Simulation summary

W2Nb (Cmcm), -1.2% biaxial strain in the (100) plane by MS2 → DOS within ~0.2 eV of EF 0.403 states/eV per atom
Sr2SnS3 (#15) by r2SCAN → calculated band gap 2.30 eV
MgMoAu2 (P4/mmm) by HSE06 → DOS within ~0.2 eV of EF 0.430 states/eV per atom, mean Fermi velocity ⟨vF⟩ 6.422 10⁵ m/s
LaNiCuGa (#160) by HSE06 → ΔHf -0.45 eV atom⁻¹
TiNbWAl (#99), under an applied pressure of 5 GPa by PET-MAD-S 1.6 (machine-learned potential) → lowest optical phonon frequency at Γ (imaginary shown as negative) 153.6 1/cm
TaPd6Zn (#123) by PBEsol → ρ(300 K) 16.7 micro-ohm cm
PtAg5 (#65) by SevenNet-l3i5 (machine-learned potential) → lowest optical phonon frequency at Γ (imaginary shown as negative) 91.05 1/cm
MoRu3 (#194) by SevenNet-l3i5 (machine-learned potential) → volume per atom 14.4 A^3/atom
Ba3Cd3SbAs2H3 (#146) by PBEsol (remark: doubtful) → ε∞ (isotropic average) 11.71, mean long-wavelength refractive index 3.422
Y2AlN3 (#71), +2.4% (010) biaxial strain by r2SCAN → unit-cell parameter a 3.329 angstrom, unit-cell edge length b 4.733 angstrom, lattice parameter c 10.00 angstrom, density 5.200 g/cm^3, average nearest-neighbour interatomic distance 2.283 angstrom, shortest N–neighbor distance in the first coordination shell 2.231 angstrom
ordered Mg0.25Cd0.5Zn0.25S (#160) by PBEsol → Debye temperature derived from elastic moduli 263.2 K
LaGeN2F (#63) by PBEsol → calculated minimum vertical band gap 1.341 eV
ordered Hf0.25Zr0.25Ti0.5TaGe (#38), under an applied pressure of 8 GPa by r2SCAN → maximum first-shell Ge–neighbour separation r_max 2.759 angstrom, volumetric strain -4.492 %
LaYGa2In2 (#164) by HSE06 → DOS within ~0.2 eV of EF 0.379 states/eV per atom
CaBeZn2O4 (#121) by PBEsol → average electron effective mass 0.30 mₑ
YbNi4Cd (F-43m) by rev-vdW-DF2 → DOS within ~0.2 eV of EF 1.192 states/eV per atom
ordered HgSn0.5Si0.5As2 (#121) by PBEsol → DOS within ~0.2 eV of EF 0.132 states/eV per atom, Hill shear modulus 22.63 GPa, VRH Young's modulus 60.32 GPa, C11 78.40 GPa, C12 49.37 GPa, C13 50.50 GPa
barium aluminum niobate (#225), using the Ba2AlBiO6 cell parameters by r2SCAN (remark: without LO-TO splitting) → highest Γ-point phonon frequency 703 1/cm
ZnAg3Zr4Bi4 (#107) by PET-OMat-S (machine-learned potential) → volume per atom 23.8 A^3/atom
Si3CSn2 (Imm2) by HSE06 → lowest optical phonon frequency at Γ (imaginary shown as negative) 63.71 1/cm
CoPtFe (#44) by PBEsol (remark: without LO-TO splitting) → highest Γ-point phonon frequency 244 1/cm
Sb2S2Se (#166), -2.25% (0001) biaxial strain by HSE06+D3 → lowest optical phonon frequency at Γ (imaginary shown as negative) 57.58 1/cm
alpha-nitrogen (#205), under an applied pressure of 1 GPa by rVV10 (remark: doubtful: the result may have an error that comes from the set-up or the analysis) → lowest optical phonon frequency at Γ (imaginary shown as negative) -27.50 1/cm
molybdenum dinitride (#187), +1.5% (0001) biaxial strain by PBEsol → volume per atom 9.5 A^3/atom
Ti3N2 (#160) by PET-MAD-S 1.6 (machine-learned potential) (remark: doubtful: the cell is unstable against strain in DFT) → compression modulus 191 GPa
Ba2AuP (#160) by MACE-MPA-0 (machine-learned potential) → volume per atom 37.1 A^3/atom
MgYScAu2 (#119) by PBEsol → ΔHf -0.61 eV atom⁻¹
ordered Cd0.75Hg0.25S0.25Te0.75 (#156) by PBEsol → ΔHf -0.35 eV atom⁻¹
ordered In0.5Ga0.5BN2 (#160) by r2SCAN → average electron effective mass 0.34 mₑ
Mg3Te2S (Cc), -0.75% biaxial strain in the (001) plane by PBEsol → calculated minimum vertical band gap 2.285 eV
Sr2In2O5 (#121) by r2SCAN+D4 → volume per atom 16.0 A^3/atom [experiment: Sr2In2O5 (Ima2): volume 15.46 Å³/atom (diffraction)]
ordered MgAl0.5Ga1.5O4 (#8) by HSE06 → volume per atom 9.1 A^3/atom